First-principles data

compound  space group  case  method  result  expt.
delafossite ScCuO$_{2}$  R-3m  -  HISS  computed bandgap energy 4.28 eV  optical gap 3.88 eV (3-layer polytype, powder, UV-vis absorption spectra)
MAX-phase Ti$_{2}$AlN  -  +1% biaxial strain in the (0001) plane  HSE06 hybrid DFT  frequency of the lowest Γ-point optical mode (negative values denote imaginary frequencies) 110.3 cm-1  -
CrB-type YGe  -  -3.6% uniaxial strain along [100]  optB88-vdW  electronic density of states near the Fermi level (within about 0.2 eV) 0.571 states/eV per atom; average Fermi velocity 4.218 10⁵ m/s; tension-positive uniaxial stress -3.555 GPa  -
PbO$_{2}$  Pnnm  -  MS1  formation energy -0.83 eV per atom  PbO2 (plattnerite, P42/mnm): formation enthalpy -277.4 kJ/mol (298.15 K)